DFT results

At the PBEsol level, substitutional antimony on the tin site in monoclinic SnGe2O6 (C2/c) (1 of 4 replaced) shows a calculated max. energy gap near EF of 1.658 eV and a calculated energy separation between the highest filled and lowest empty states of 0.000 eV.

According to HSE06@PBE, SiGe3O8 (C2) has a calculated max. energy gap near EF of 5.764 eV and a calculated energy separation between the highest filled and lowest empty states of 5.764 eV.

According to HSE06@PBE, a neutral oxygen monovacancy (site 2 of 4) in monoclinic ordered Ge0.5Si0.5O2 (P21) (24 atoms/cell) has a calculated max. energy gap near EF of 5.578 eV and a calculated energy separation between the highest filled and lowest empty states of 5.578 eV.

At the HSE06 level, neutral zirconium on the titanium site (site 2 of 2) in monoclinic HfZrTi2O8 (P2) (24 atoms/cell) shows a calculated max. energy gap near EF of 4.602 eV and a calculated energy separation between the highest filled and lowest empty states of 4.602 eV.

According to HSE06@PBE, orthorhombic MgZnSiO4 (Imma) has a calculated max. energy gap near EF of 4.890 eV and a calculated energy separation between the highest filled and lowest empty states of 4.890 eV.

According to HSE06@PBE, wurtzite GaN (P63mc) has a calculated max. energy gap near EF of 2.945 eV and a calculated energy separation between the highest filled and lowest empty states of 2.945 eV. In experiments on it, the band gap is 3.44 eV (hexagonal, 298 K).

At the LDA level, rhombohedral ordered GaTe0.5Se0.5 (R3m) (ε_biaxial = -1.2%, strain plane (0001) in the ordered-cell basis) shows a calculated max. energy gap near EF of 0.357 eV and a calculated energy separation between the highest filled and lowest empty states of 0.357 eV. In experiments on GaTe0.5Se0.5 (alloy, monoclinic, C2/m), the band gap is 1.8 eV (nanostructure, photoluminescence).

At the HSE06@PBE level, neutral tin on the silicon site (site 3 of 3) in trigonal ordered Sn0.5Si0.5C (P3m1) (36 atoms/cell) shows a calculated max. energy gap near EF of 1.915 eV and a calculated energy separation between the highest filled and lowest empty states of 1.915 eV.